Calculated properties

rigid-ion Morse (force field) run on Al2O3 (space group R3m, no. 160) finished: volume = 8.8 A^3/atom; vs observed: Al2O3 (R-3c): volume 8.53 Å³/atom (diffraction)
RPBE run on HgNi2Ge (space group Fm-3m, no. 225) finished: average DOS within approximately ±0.2 eV of the Fermi level = 0.571 states/eV per atom, ⟨vF⟩ = 5.049 10⁵ m/s